First-principles data

When a (100)-oriented surface of HfO2 (hafnium oxide) (space group P42/nmc) (film 7.1 angstroms in thickness) is calculated with optB88-vdW, the calculated VBM–CBM gap is 3.9 eV. As measured, HfO2 (phase not stated) has a band gap of 5.6 eV (approximate, gate dielectric). We ran HSE06@PBE on TlGaSeTe (100) (space group P4/mbm) (film 4.2 angstroms in thickness) and found that its calculated VBM–CBM gap is 1.4 eV. We ran PBEsol on BaSrHfTiO6 (space group Pmmm) and found that its calculated VBM–CBM gap is 2.3 eV. When the (100) surface of TiVGe2Si2 (space group C2) (4.2 Å film) is calculated with r2SCAN, the calculated VBM–CBM gap is 0.0 eV. When Al2SeS (space group R3m) is calculated with PBE+D3, the calculated VBM–CBM gap is 1.3 eV. When a sheet of GeBi2Te4 (space group R-3m) (1 layer) is calculated with rev-vdW-DF2, the calculated VBM–CBM gap is 1.0 eV. Measurements on bulk GeBi2Te4 (R-3m) find a band gap of 0.18 eV. We ran PBE0@PBE on cotunnite SrF2 and found that its calculated VBM–CBM gap is 10.3 eV. We ran vdW-DF-cx on a 2D slab of InTaS2Se2 (space group Pm) (1-layer slab) and found that its calculated VBM–CBM gap is 0.3 eV. When Hg2ZnS2Se (11-20) (space group P3m1) (film 6.2 angstroms in thickness) is calculated with HSE06+D4, the calculated VBM–CBM gap is 2.0 eV. When a (100)-oriented surface of Rb2PtS2 (rubidium platinum sulfide) (space group Immm) (film 5.5 angstroms in thickness) is calculated with HSE06, the calculated VBM–CBM gap is 0.0 eV. When t-LaNbO4 (001) (film 11.5 angstroms in thickness) is calculated with PBEsol, the calculated VBM–CBM gap is 3.9 eV. As measured, LaNbO4 (C2/c) has an optical gap of 4.35 eV (from a fit that allows for excitons, at an unstated temperature, by diffuse reflectance, on a powder). When a 2D slab of WMoSe2Te2 (space group Pm) (1-layer slab) is calculated with PBE0@PBE, the calculated VBM–CBM gap is 2.4 eV. When a (100)-oriented surface of Mg2ZnO3 (magnesium zinc oxide) (space group C2/m) (film 19.2 angstroms in thickness) is calculated with HSE06@PBE, the calculated VBM–CBM gap is 4.2 eV. When ε-In2S3 is calculated with r2SCAN, the calculated VBM–CBM gap is 0.8 eV. Experiment gives In2S3 (I41/amd) a band gap of 2.1 eV. We ran HSE06@PBE on a 2D slab of MoSeS (space group Pm) (1-layer slab) and found that its calculated VBM–CBM gap is 2.1 eV. In the lab, MoSeS (Janus 1H monolayer, P3m1) shows an optical gap of 1.75 eV (monolayer, 77 K, photoluminescence). When YSc4AlN6 (yttrium scandium aluminum nitride) (space group Pm) is calculated with HSE06, the calculated VBM–CBM gap is 1.2 eV. We ran HSE06@PBE on AlInGa2O6 (aluminum indium gallium oxide) (space group P-3m1) and found that its calculated VBM–CBM gap is 3.5 eV. When a (110)-oriented surface of Ru2PtNi intermetallic (space group Pmmm) (film 4.3 angstroms in thickness) is calculated with optB86b-vdW, the calculated VBM–CBM gap is 0.0 eV. When SrCu2B2O6 (space group I4/mcm) is calculated with HSE06 (remark: not the ground state), the calculated VBM–CBM gap is 3.3 eV. We ran PBEsol on CoNiRu intermetallic (space group Imm2) and found that its calculated VBM–CBM gap is 0.0 eV. We ran PBE0@PBE on AlIn2GaP4 (aluminum indium gallium phosphide) (space group Pm) and found that its calculated VBM–CBM gap is 2.7 eV. As measured, Al0.25Ga0.25In0.5P (alloy, F-43m) has a band gap of 2.25 eV (disordered alloy, at direct-indirect crossover composition). When MgCd4ZnSeS5 (space group Pm) is calculated with BLYP, the calculated VBM–CBM gap is 1.7 eV. We ran r2SCAN on TiSe (space group Pnma) and found that its calculated VBM–CBM gap is 0.0 eV. We ran r²SCAN+D3(BJ)-ATM on a 2D slab of WSSe (space group Pm) (3-layer) and found that its calculated VBM–CBM gap is 1.0 eV. When WSSe (P3m1) is measured, the optical gap is 1.84 eV (film, 1 layer, photoluminescence band centre). When Na3AsP2H18 (space group P-3m1) is calculated with HSE06 (remark: doubtful: the step to a band edge, which was taken from another method's bands, may not hold here), the calculated VBM–CBM gap is 0.9 eV. When a (11-20)-oriented surface of Y2GaInN4 (yttrium gallium indium nitride) (space group R-3m) (film 5.0 angstroms in thickness) is calculated with HSEsol, the calculated VBM–CBM gap is 0.8 eV. We ran PBEsol on TaNb4Ru5 (space group C2/m) and found that its calculated VBM–CBM gap is 0.0 eV. We ran WC on a 2D slab of Ge3H and found that its calculated VBM–CBM gap is 0.5 eV. When InAl2Sb3 (indium aluminum antimonide) (space group P3m1) is calculated with PBEsol, the calculated VBM–CBM gap is 0.7 eV. When CdInGaSe4 (space group P222) is calculated with r2SCAN, the calculated VBM–CBM gap is 1.3 eV. We ran PBEsol on a (100) surface slab of RuP (ruthenium phosphide) (≈8 Å thick, P → As substitution at the outermost P sites) and found that its calculated VBM–CBM gap is 0.0 eV. When AlN (aluminum nitride) (space group F-43m) is calculated with PBE0@PBE, the calculated VBM–CBM gap is 5.2 eV. Experimentally, it has a band gap of 5.34 eV (zinc blende, indirect).